Computed values

crystal	space group	system	measured	theory	remark	volume [Å³/atom]
Pb2YNbO6	Fm-3m	-	-	PBEsol	-	14.4
ZrCo2	Fd-3m	-	volume 13.89 Å³/atom (diffraction)	PBEsol	-	13.1
MnWO4	Cmmm	AFM, alternating (001) planes	MnWO4 (P2/c): volume 11.58 Å³/atom (diffraction)	PBEsol	-	10.7
LiAlO2	R3m	-	LiAlO2 (P41212): volume 10.52 Å³/atom (diffraction)	PBEsol	-	8.8
PbBi2RuO6	Pmm2	at p = 8 GPa	-	PBEsol	-	14.2
MnCo	P4/mmm	-	-	LAK	doubtful	13.6
ZrMoN2	P-3m1	-	-	PBEsol	-	10.9
corundum-type Ti2O3	-	biaxial ε_∥ = -0.5%, (10-10) plane	unstrained Ti2O3 (R-3c): volume 10.44 Å³/atom (diffraction)	LDA	-	9.9